the orthorhombic SrAu<sub>2</sub>AgGe (100) surface (Imm2, No. 44) (slab thickness = 8.8 Å) was studied in DFT (PBEsol), where its average DOS within approximately ±0.2 eV of the Fermi level equals 0.388 states/eV per atom.

Within r2SCAN meta-GGA, the rhombohedral IrF<sub>3</sub> (10-10) surface (R-3c, No. 167) (slab thickness = 5.7 Å) is found to have a nearest-neighbor distance averaged over all atoms of 1.939 Å, a z<sub>max</sub> − z<sub>min</sub> of the slab's atomic positions of 5.640 Å and a shortest interatomic contact of 1.868 Å.

The (001) surface of Zr5Te4 (I4/m) (3.8 Å film) was studied in DFT-LDA (remark: doubtful: it includes the strain energy of another functional's geometry), where its surface energy per unit area equals 1.39 J/m2.

Within r2SCAN meta-GGA, orthorhombic Zr<sub>3</sub>AlSe (Cmcm, No. 63) is found to have an average volume per atom of 21.5 Å³/atom.

the Sr2PbO4-type Cd<sub>2</sub>SnO<sub>4</sub> (110) surface (slab thickness = 9.7 Å) was studied in r²SCAN+rVV10, where its E<sub>vac</sub> − E<sub>CBM</sub> equals 4.91 eV.

the monoclinic Ta<sub>5</sub>Pt (100) surface (C2/m, No. 12) (slab thickness = 4.8 Å) was studied in r2SCAN meta-GGA, where its nearest-neighbor distance averaged over all atoms equals 2.693 Å, its z<sub>max</sub> − z<sub>min</sub> of the slab's atomic positions equals 2.850 Å and its shortest interatomic contact equals 2.675 Å.

rhombohedral NaAg<sub>3</sub>ZrSeS<sub>3</sub> (R3m, No. 160) was studied in DFT (PBEsol), where its bulk modulus B equals 38 GPa.

trigonal SrIrCoO<sub>6</sub> (P312, No. 149) was studied in PET-OMat-S (machine-learned potential) (remark: without LO-TO splitting), where its highest phonon wavenumber at q = 0 (without LO–TO splitting) equals 652 cm^-1.

Within PBEsol+SOC, a substitutional chromium impurity at the molybdenum site in orthorhombic CaMo<sub>2</sub>O<sub>4</sub> (Imma, No. 74) (1 in every 8 substituted) is found to have a net spin magnetization integrated over the cell of 0.015 μ_B, a highest spin magnetic moment among all atomic sites of 2.645 μ_B and a magnitude of the largest atomic orbital magnetic moment of 0.052 μ_B.

A substitutional aluminum impurity at the gallium site in tetragonal FeCo<sub>5</sub>Ga<sub>2</sub> (I4/mmm, No. 139) (1 in every 8 substituted) was studied in r2SCAN meta-GGA, where its substitution energy equals -0.63 eV.

the orthorhombic Au<sub>3</sub>Ag<sub>2</sub>In (100) surface (Pmmn, No. 59) (slab thickness = 7.2 Å) was studied in r2SCAN meta-GGA, where its nearest-neighbor distance averaged over all atoms equals 2.865 Å, its z<sub>max</sub> − z<sub>min</sub> of the slab's atomic positions equals 5.221 Å and its shortest interatomic contact equals 2.841 Å.

A substitutional oxygen impurity at the fluorine site (site 6 of 6) in a sheet of CuV<sub>2</sub>F<sub>12</sub> (dopant: O, 8.33%) was studied in HSE06 hybrid DFT (remark: doubtful), where its ionisation energy equals 9.62 eV.

Within r²SCAN+D3(BJ)-ATM, a substitutional nitrogen impurity at the oxygen site (site 2 of 2) in a sheet of ScOI (1 in every 8 substituted) (remark: doubtful) is found to have an electron work function of 6.26 eV.

the tetragonal YRhAu<sub>2</sub> (100) surface (I4/mmm, No. 139) (slab thickness = 8.0 Å) was studied in r2SCAN meta-GGA, where its electron work function equals 3.93 eV.

Within HSE06 hybrid DFT, the orthorhombic Pt<sub>2</sub>Cu (001) surface (Cmcm, No. 63) (slab thickness = 9.7 Å) is found to have an average DOS within approximately ±0.2 eV of the Fermi level of 0.522 states/eV per atom.

Within DFT (PBEsol), cubic CdPo (F-43m, No. 216) is found to have an average volume per atom of 37.4 Å³/atom. As measured, CdPo (F-43m) has a volume of 37.01 Å³/atom (diffraction).

Within DFT-LDA, tellurium on a lattice site (site 3 of 4) in monoclinic I (C2, No. 5) (1 in every 24 substituted) is found to have a net spin magnetization integrated over the cell of 1 μ_B and a highest spin magnetic moment among all atomic sites of 0.502 μ_B.

Within rev-vdW-DF2, the tetragonal Mg<sub>4</sub>NbRh<sub>5</sub> (101) surface (P4/mmm, No. 123) (slab thickness = 12.2 Å) is found to have an electron work function of 4.02 eV.

rhombohedral Cd<sub>2</sub>BiSbO<sub>6</sub> (R3, No. 146) was studied in DFT (PBEsol), where its elastic stiffness constant C<sub>33</sub> equals 131.0 GPa, its elastic stiffness constant C<sub>44</sub> equals 31.94 GPa, its highest Γ-point phonon frequency of the simulation cell equals 635.4 cm^-1, its energy of mixing ΔE<sub>mix</sub> (reference states: CdBiO<sub>3</sub> and CdSbO<sub>3</sub>, both in space group R3) equals -121.0 meV atom⁻¹, its Poisson's ratio (Hill) equals 0.353 and its polycrystalline longitudinal elastic wave velocity v<sub>l</sub> equals 4.629 km/s.

Within DFT (PBEsol), the point defect Ge_C in CLa2MgMn (No. 123) (substitution level 1/6) is found to have a substitution energy of 0.53 eV.

Within HSE06 hybrid DFT, TmFe2Si2 (I4/mmm) is found to have an average DOS within approximately ±0.2 eV of the Fermi level of 0.205 states/eV per atom, a degree of spin polarisation around E<sub>F</sub> of 2.83 % and a highest spin magnetic moment among all atomic sites of 1.970 μ_B.

the tetragonal Ba<sub>2</sub>Rh (101) surface (P4<sub>2</sub>/mnm, No. 136) (slab thickness = 7.7 Å) was studied in DFT-LDA, where its average DOS within approximately ±0.2 eV of the Fermi level equals 0.947 states/eV per atom.

A neutral vacancy on the aluminum sublattice (next to 3 Ag and 9 Al) in rhombohedral Ag<sub>2</sub>Al<sub>3</sub> (R-3m, No. 166) (35-site supercell) was studied in r2SCAN meta-GGA, where its average DOS within approximately ±0.4 eV of the Fermi level equals 0.323 states/eV per atom.

the hexagonal Mg<sub>6</sub>MnGa<sub>2</sub> (10-10) surface (P-62m, No. 189) (slab thickness = 6.9 Å) was studied in r2SCAN meta-GGA (remark: not the ground state), where its net spin moment equals 0.49 μ_B/atom.

Within DFT (PBEsol), the tetragonal Y<sub>2</sub>IrSi<sub>2</sub> (100) surface (P4/mbm, No. 127) (slab thickness = 12.9 Å) is found to have an electron work function of 3.41 eV.

Within HSE06 hybrid DFT, a thin (100)-oriented layer of Co<sub>2</sub>Ge (~7 Å thick, outermost Co replaced by Pt) is found to have a net spin moment of 0.85 μ_B/atom.

Within DFT-LDA, a substitutional palladium impurity at the aluminum site in CaF2-type PtAl<sub>2</sub> (1 in every 16 substituted) is found to have an average DOS within approximately ±0.4 eV of the Fermi level of 0.400 states/eV per atom.

tetragonal SrLaIr<sub>4</sub>Ge<sub>4</sub> (P4/mmm, No. 123) was studied in r2SCAN meta-GGA, where its average DOS within approximately ±0.4 eV of the Fermi level equals 0.352 states/eV per atom.

Nb substituting for Ti in TiPtSi (Pnma) (1 in 8) was studied in PET-MAD-S 1.6 (machine-learned potential), where its substitution energy equals 0.57 eV.

Within r2SCAN meta-GGA, a neutral Al-on-Ga antisite (site 5 of 5) in Ga5AlAs3Sb3 (Pm) (24-atom cell) is found to have an average displacement of first-nearest-neighbor atoms away from the defect site of 0.001 Å and a greatest distance moved by any host atom of 0.008 Å.

Within PET-OMat-S+D3(BJ) (machine-learned potential), monoclinic SrCa<sub>3</sub>SiGe (Pm, No. 6) is found to have a formation energy of -0.57 eV atom⁻¹.

Zr<sub>2</sub>CS MAX phase was studied in r2SCAN meta-GGA (remark: doubtful: the average over energy may be far from the value at the Fermi level itself, and can even change the other way), where its average DOS within approximately ±0.4 eV of the Fermi level equals 0.229 states/eV per atom.